Calculated properties

When unstrained CaO (Fm-3m) is measured, the volume is 13.92 Å³/atom (300 K, diffraction). CaO (uniaxial strain ∥ [110]: -1.5%) was studied in PET-OMat-S+D3(BJ) (machine-learned potential), where its average volume per atom equals 14 Å3/atom.